Simulation summary

## SbAs5S3Se6 [Cm], +3% uniaxial strain along [100]
HSE06+D3(BJ) results
calculated minimum direct energy gap: 1.074 eV

## RaCd2P2 [P-3m1]
HSE06 results
calculated minimum direct energy gap: 1.209 eV

## CsCoC4O4 [I-4], (001) biaxial strain, ε = -0.5%
GLLB-SC results
calculated minimum direct energy gap: 5.877 eV

## AcCd2BiO6 [R3], -3.6% biaxial strain in the (0001) plane, other dimensions held
r2SCAN results
calculated minimum direct energy gap: 1.449 eV

## MgAs2O6 [P-31m]
HSE06 results
calculated minimum direct energy gap: 5.503 eV
shear modulus (VRH average): 90.65 GPa
Young's modulus E in the Hill approximation: 227.7 GPa
stiffness matrix element C11: 396.0 GPa
stiffness matrix element C12: 150.3 GPa
stiffness matrix element C13: 56.60 GPa

## MgZn6S6Se [R3m], at p = 0.5 GPa
SG4 results
calculated minimum direct energy gap: 1.527 eV

## wurtzite zinc monoselenide [P63mc]
GW (G0W0 from HSE06) results
calculated minimum direct energy gap: 2.884 eV
measured: band gap = 2.79 eV (single crystal, 295 K, photoconductivity maximum)

## Cu2ScInS4 [P2221]
r2SCAN results
calculated minimum direct energy gap: 1.231 eV

## SO2 [Aea2], at 1 GPa
DD-r²SCANH results
calculated minimum direct energy gap: 7.445 eV

## CdI3 [C2], (100) biaxial strain, ε = +2.4%
HSE06 results
calculated minimum direct energy gap: 2.899 eV
median ħω of optical transitions: 6.307 eV

## caesium diuranate [C2/m], under biaxial strain of +2.25% in the (001) plane, other dimensions fixed
HSE06 results
calculated minimum direct energy gap: 3.546 eV

## wurtzite-stannite Cu2ZnGeS4 [Pmn21]
TASK results
calculated minimum direct energy gap: 1.408 eV
measured: smallest direct gap = 2.38 eV (300 K, electrolyte electroreflectance)

## carbon dioxide [P42/mnm], at p = 1.5 GPa
DD-r²SCANH results
calculated minimum direct energy gap: 12.31 eV

## Ga2Al4P5As [Cm]
HSE06@PBE results
calculated minimum direct energy gap: 2.351 eV

## ordered Ga0.875Al0.125S [P3m1]
HSE06+D3 results
calculated minimum direct energy gap: 2.868 eV
harmonic average of the effective mass of holes over crystal directions: 0.688 m0

## dicalcium lead tetraoxide [I4/mmm]
DD-RSH-CAM results
calculated minimum direct energy gap: 4.396 eV

## Ca2HfS4 [Pbam], on the lattice of Sr2HfS4
GLLB-SC results
calculated minimum direct energy gap: 3.242 eV

## NaCu2VS4 [P-42m]
r2SCAN results
calculated minimum direct energy gap: 1.314 eV

## WCl3Br [C2/m], at p = 2 GPa
HSE06+D3 results
calculated minimum direct energy gap: 1.296 eV

## strontium dioxide [I4/mmm], -2% [100] uniaxial strain
LDA results
calculated minimum direct energy gap: 2.550 eV

## Ga7AlTeSe7 [P3m1], at 4 GPa
GW (G0W0 from r²SCAN) results
calculated minimum direct energy gap: 2.071 eV

## GeI3 [R-3], +3% biaxial strain in the (10-10) plane
HSE06+D3 results
calculated minimum direct energy gap: 3.025 eV
strain-induced change in total energy: 1.637 meV atom⁻¹
⟨σ∥⟩ (tension positive): 0.190 GPa

## ordered Sc0.5Ga0.5N [R-3m]
HSE06 results
calculated minimum direct energy gap: 4.149 eV

## Pb2SeTe, sheet, on the lattice of Sn2SeTe
GW (G0W0 from r²SCAN) results
calculated minimum direct energy gap: 1.658 eV

## BaMgTe2 [P4/mmm]
TPSSh results
calculated minimum direct energy gap: 0.760 eV

## KLaO2 [P63/mmc]
rev-vdW-DF2 results
calculated minimum direct energy gap: 3.830 eV

## CsInSe2 [C2/c]
HSE06 results
calculated minimum direct energy gap: 2.980 eV
harmonic average of the effective mass of holes over crystal directions: 1.305 m0

## Ca3SnF2 [Cmcm]
N12-SX results
calculated minimum direct energy gap: 1.335 eV

## scheelite-type yttrium vanadate, (100) biaxial strain, ε = +1.2%
GLLB-SC results
calculated minimum direct energy gap: 4.654 eV
measured: unstrained YVO4 (I41/amd): band gap = 3.8 eV

## Ag2ZnSiSSe3 [Cm], +2.4% biaxial strain in the (001) plane, other dimensions held
LAK results
calculated minimum direct energy gap: 1.466 eV

## Li2HgGeS2Se2 [Fmm2], -1% biaxial strain in the (001) plane
evGW0@r²SCAN results
calculated minimum direct energy gap: 2.786 eV

## NaLa2TlSe4 [P2/m]
HSE06 results
calculated minimum direct energy gap: 2.432 eV
harmonic average of the effective mass of holes over crystal directions: 0.328 m0